DFT results

Formula; Symmetry; Case; experiment; Method; Remark; Theoretical bandgap [eV]
rhombohedral KGdTe₂; R3̄m; uniaxially strained by +1.5% along [11̄00]; -; PBEsol+U+SOC; -; 0.71
monoclinic InAlPAs; Cm; -; -; evGW0@r2SCAN; -; 2.04
Ag2GaAsSe4; I-4; -; -; PBE0-1/3; -; 2.50
orthorhombic Y₄BiSb₃; Cmmm; -; -; OFR2; -; 0.00
tetragonal YRuIn₅; P4/mmm; -; -; r2SCAN meta-GGA; -; 0.00
rhombohedral Zr₄Ru₂NiGa; R3̄m; uniaxially strained by +1.6% along [0001]; -; OFR2; -; 0.00
tetragonal Au₂CuIn; I4̄m2; -; -; HSE06 hybrid DFT; -; 0.00
monoclinic CdAsP; C2; at the lattice parameters of CdSbP; -; HSE06 hybrid DFT; -; 0.84
trigonal W₂Mo₂S₅Te₃; P3m1; uniaxially strained by -1.6% along [112̄0]; -; HSE06+D3(BJ); -; 0.49
rocksalt cobalt(II) oxide; -; biaxial ε∥ = -1.6%, (110) plane; -; LAK; not the ground state; 0.00
tetragonal Ti₂CoAl₅; P4/mmm; external pressure of 1.5 GPa; -; r2SCAN meta-GGA; -; 0.00
trigonal K₂TiN₂; P3̄m1; -; -; N12-SX; -; 0.00
orthorhombic MgHgZn₃Se₅; Imm2; -; -; DFT (PBEsol); -; 0.71
rhombohedral IGZO; R3m; biaxial ε∥ = -3%, (112̄0) plane; unstrained InGaZnO4 (R-3m): band gap = 3.27 eV (powder, optical gap); r2SCAN meta-GGA; -; 1.79
Ba2TiTaO6; Fm-3m; at 3 GPa; -; HSE06 hybrid DFT; -; 0.00
tetragonal AgCuAl₂Te₄; I4̄; -; -; r2SCAN meta-GGA; -; 1.57
tetragonal CrCo₄Ga₃; P4/mmm; external pressure of 8 GPa; -; HSE06 hybrid DFT; -; 0.00
BaCu2P2; P4/nmm; -; -; LDA+SOC; -; 0.00
orthorhombic EuAg; Pnma; -; -; HSE12s; -; 0.00
tetragonal ZrPt₂In₅; I4/mmm; -; -; rMS-RPBEl; -; 0.00
orthorhombic Nb₂TaVGe₂; Immm; at the lattice parameters of Zr₂TaVGe₂; -; HSEsol+SOC; -; 0.00
monoclinic RhCoNi₂Ag₂; Cm; -; -; HSE06 hybrid DFT; -; 0.00
monoclinic TiPtTe₄; P2/m; -; -; HSE06+D3(BJ); -; 0.00
cubic Ba₂MnMoO₆; Fm3̄m; -; -; optB88-vdW+SOC; -; 0.00